At the TM level, AgSO4 [P-1, No. 2] ((010) biaxial strain, ε∥ = +3%, ε⊥ = 0) shows a mean density of states in a window of roughly ±0.4 eV centred on EF of 0.319 states/eV per atom. According to r2SCAN+D3(BJ), C6H4ClNO2 [P1, No. 1] (at p = 2 GPa) has a minimum optical phonon frequency ω_min at the Γ point (imaginary modes negative) of 84.34 1/cm. At the SevenNet-0+D3(BJ) (machine-learned potential) level, Cs3Rb2LiSb2 [R-3m, No. 166] shows a B0 of 9 GPa. According to DFT (PBEsol), IrO2 [P42/mnm] has a mean density of states in a window of roughly ±0.2 eV centred on EF of 0.475 states/eV per atom. At the MACE-MPA-0 (machine-learned potential) level, K2CdZrO4 [I-4, No. 82] (remark: doubtful: it relaxed to a cell whose proportions differ from the given one's by over 8%) shows a B0 of 25 GPa. According to r2SCAN meta-GGA, Zn3Te2Cl2 [I213, No. 199] (remark: without LO-TO splitting) has a top zone-centre optical mode of 244 1/cm. According to HISS, Zr2ZnIn [I4/mmm, No. 139] has an average volume per atom of 20.2 Å³ per atom. According to DFT (PBEsol), CaMg2S3 [Immm, No. 71] has an E_form of -1.71 eV/atom. At the r2SCAN+D3(BJ) level, KAgNaIrH6 [F-43m, No. 216] shows an electron effective mass of 0.54 m0. At the PET-OMat-S (machine-learned potential) level, TiCu2Al3 [P4/mmm, No. 123] shows a C44 of 88.43 GPa, a Poisson's ratio (Voigt–Reuss–Hill average) of 0.327, an isotropic aggregate VP of 6.011 km/s, a transverse sound velocity vt of the polycrystalline aggregate of 3.048 km/s and a θD from elastic constants of 420.2 K. According to DFT (PBEsol), Ir2NiCoAl4 [Cmmm, No. 65] has a mean density of states in a window of roughly ±0.2 eV centred on EF of 0.418 states/eV per atom, a G_VRH of 108.3 GPa, a Hill-averaged Young's modulus of 277.9 GPa, a Poisson's ratio (Voigt–Reuss–Hill average) of 0.283, an isotropic aggregate VP of 5.935 km/s and a transverse sound velocity vt of the polycrystalline aggregate of 3.265 km/s. At the rVV10 level, Ga4Sn3GeSe4 [Cm] shows an E_form of -0.25 eV/atom. At the r2SCAN+D3(BJ) level, TiZrGe [Ima2, No. 46] shows an E_form of -0.70 eV/atom. According to HSE06 hybrid DFT, CaAuSb [P63mc, No. 186] (uniaxial [1-100] strain of +1.2%) has a mean density of states in a window of roughly ±0.2 eV centred on EF of 0.016 states/eV per atom, a strain energy of 1.087 meV per atom and a σ_uniaxial (tensile > 0) of 1.138 GPa. According to PBEsol on HSE06 bands + spin-orbit coupling, Al2PAs [P-4m2, No. 115] (remark: doubtful) has an out-of-plane (c-axis) hole mobility at 300 K of 145.1 cm2/V·s and a hole mobility parallel to the applied stress at 300 K of 145.1 cm2/V·s. At the DFT (PBEsol) level, half-Heusler TaPtGa shows a minimum optical phonon frequency ω_min at the Γ point (imaginary modes negative) of 174.1 1/cm and a linear birefringence (e-ray index minus o-ray index) of 0.000. According to DD-r2SCANH, CsKAgSb [P21/m] (-3.6% biaxial strain in the (001) plane) has a calculated minimum direct energy gap of 2.017 eV. According to DFT (PBEsol), Tl2SrPb2Se4 [C2/m] has an E_form of -0.68 eV/atom. At the DFT (PBEsol) level, wurtzite InBi (remark: without LO-TO splitting) shows a top zone-centre optical mode of 146 1/cm. At the r2SCAN meta-GGA level, TiTaNbAl [F-43m] (on the lattice of TiTaMoAl) shows a minimum optical phonon frequency ω_min at the Γ point (imaginary modes negative) of 154.9 1/cm. At the DFT (PBEsol) level, YNaSTe [R3m] (on the lattice of YInSTe) shows a minimum optical phonon frequency ω_min at the Γ point (imaginary modes negative) of 68.37 1/cm. According to DFT (PBEsol), MoN2 [P-6m2, No. 187] has an average volume per atom of 9.3 Å³ per atom. At the DFT-LDA level, Mn2SiMoC4 [P3m1] shows a mean density of states in a window of roughly ±0.2 eV centred on EF of 0.561 states/eV per atom, a spin polarization around the Fermi energy of -12.73 % and a highest spin magnetic moment among all atomic sites of 2.646 Bohr magnetons. At the r2SCAN meta-GGA level, ErSeF [P4/nmm, No. 129] (constrained to the ErSF lattice) shows a net spin moment of 0.97 μB per atom. According to HSE06 hybrid DFT, Ta8CoSi3 [P422, No. 89] has a mean density of states in a window of roughly ±0.4 eV centred on EF of 0.453 states/eV per atom, a G_VRH of 136.4 GPa, a Hill-averaged Young's modulus of 343.0 GPa, a highest Γ-point phonon frequency of the simulation cell of 441.6 1/cm, an E_mix (ref. Ta2Si and Ta2Co, both I4/mcm) of -31.84 meV per atom and a Poisson's ratio (Voigt–Reuss–Hill average) of 0.257. At the evGW0@r2SCAN level, chalcopyrite AgGaSe2 shows a calculated minimum direct energy gap of 1.373 eV. In the lab, AgGaSe2 (I-42d) shows a band gap of 1.8 eV (chalcopyrite, 298 K). According to DFT (PBEsol), MgCd2ZnO4 [Imma, No. 74] has an electron effective mass of 0.17 m0. At the MACE-MPA-0 (machine-learned potential) level, NiSi [Immm, No. 71] (remark: doubtful: it relaxed to a cell whose proportions differ from the given one's by over 8%; without LO-TO splitting) shows a top zone-centre optical mode of 446 1/cm. When NiSi (Pnma) is measured, the highest zone-centre phonon is 398 cm⁻¹ (film, Raman scattering at room temperature). According to PET-OMat-S (machine-learned potential), TiNbCuAl5 [P4/mmm, No. 123] has a C44 of 78.09 GPa, a Poisson's ratio (Voigt–Reuss–Hill average) of 0.251, an isotropic aggregate VP of 6.818 km/s, a transverse sound velocity vt of the polycrystalline aggregate of 3.931 km/s and a θD from elastic constants of 518.8 K. At the AM05 level, AgSbS [C2/m, No. 12] (at p = 3 GPa) shows a minimum optical phonon frequency ω_min at the Γ point (imaginary modes negative) of 42.66 1/cm. According to r2SCAN+SOC, Cs2Te5 [C2/m, No. 12] (constrained to the Rb2Te5 lattice) has a calculated minimum direct energy gap of 0.818 eV. At the DFT (PBEsol) level, Cu2CdSnTeS3 [Cm, No. 8] shows a B0 of 67 GPa.